crystal, symmetry, system, theory, remark, result, measured
AgPS3, C2/m, "(110) surface, 17.0 Å film", DFT-PBE, -, ionization energy 5.74 eV, -
2H-WSe₂, No. 194, "substitutional sulfur impurity at the selenium site, 1 in 16", DFT-r2SCAN, doubtful: it includes the strain energy of another functional's geometry, substitution energy -0.44 eV, -
clinoenstatite-type MgGeO₃, -, "(001) slab, 10.3 Å film", rigid-ion Morse (force field), -, surface energy 1.56 J/m², -
Hf2ZrSe4STe, -, sheet, DFT (LDA), doubtful: it includes the strain energy of another functional's geometry, energy of mixing from Hf2ZrS5Te and Hf2ZrSe5Te as such sheets 0.969 meV/atom, -
Ga₂TeSe, No. 160, "two-dimensional (2D) nanosheet, 2 layers", HSE06@PBE, -, calculated smallest direct gap 1.682 eV, "GaTe0.5Se0.5 (alloy, monoclinic, C2/m): band gap 1.8 eV (nanostructure, photoluminescence)"
TiVO₄, No. 7, "(010) slab, 9.1 Å film", DFT-PBE, -, largest spin moment on one atom 1.391 μB, -
PtS, -, "(101) film, about 9 Å thick, with Te for the outermost S", SCAN, -, work function 4.76 eV, -
RuWO5, Amm2, "F substituting for O (next to 2 Ru and 1 W), 10% F", DFT (LDA), -, density of states within about 0.4 eV of the Fermi level 0.232 states/eV per atom, -
InGaN2, P3m1, "(11-20) surface, 5.0 Å film", DFT-PBEsol, -, calculated band gap 0.63 eV, "In0.5Ga0.5N (alloy, wurtzite, P63mc): band gap 1.75 eV (film, 295 K, optical absorption)"
ZrTe2, P-3m1, "sheet, 3 layers", DFT-r2SCAN, -, work function 4.98 eV, -
Ge₃Si₄, No. 44, "substitutional arsenic impurity at the silicon site (site 6 of 8), 1 in 16", GFN1-xTB (tight binding), -, calculated gap between filled and empty levels 0.000 eV, -
MgHg₂S₂Se, No. 156, "(11-20) slab, 8.5 Å film", HSE06@PBE, -, calculated smallest direct gap 2.033 eV, -
LaCu₃Ni₂, No. 65, -, DFT-PBEsol, -, formation energy -0.22 eV per atom, LaCu3Ni2 (P6/mmm): formation enthalpy -107.5 kJ/mol (298 K)
GaAlO3, R3m, "neutral Ga vacancy (6-fold site), 40-atom cell", DFT-PBEsol, -, mean outward shift of the defect site's first shell of neighbours 0.206 Å; largest shift of a host atom 0.590 Å, -
SnGeCSi₅, No. 8, -, GFN1-xTB (tight binding), doubtful: the cell and its end members may not have kept one structure, energy of mixing from SnGe2Si5 and SnC2Si5 in the Cm structure 35.41 meV/atom, -
CaCu5-type YNi₅, -, -, MACE-MPA-0 (machine-learned potential), -, volume 13.7 Å³ per atom, volume 13.58 Å³/atom (diffraction)
TiCo6Si3Ge3, P3m1, -, DFT (LDA), -, magnetic moment 0.00 μB per atom, -
TiO2-II, Pbcn, -, DFT-r2SCAN, -, lattice constant a 4.545 Å; lattice constant b 5.513 Å; lattice constant c 4.894 Å, "a = 4.531, b = 5.501, c = 4.906 Å (powder, on the paper's own axes)"
BiSbTe₃, No. 12, "two-dimensional (2D) nanosheet, 1 layer", vdW-DF-C09, -, calculated smallest direct gap 1.087 eV, -
HfSSe, -, "substitutional chlorine impurity at the selenium site (site 1 of 3) in a sheet, 1 in 9", DFT (LDA), -, substitution energy -1.03 eV, -
Ni2TlS2, I4/mmm, "Mn substituting for Ni, 1 in 10", MACE-MPA-0 (machine-learned potential), -, substitution energy -1.06 eV, -
InBi, F-43m, "(110) surface, 9.7 Å film", DFT-PBE, -, mean distance to the nearest neighbour 2.953 Å; distance between the film's outermost nuclei 7.942 Å; shortest distance between two atoms 2.945 Å, -
Ga₃Bi₃Al₂O₁₂, No. 146, -, DFT-PBE, -, volume 13.5 Å³ per atom, -
Ge₂SSe, No. 11, "two-dimensional (2D) nanosheet, 1 layer", DFT (LDA), -, electron effective mass 0.27 electron masses, -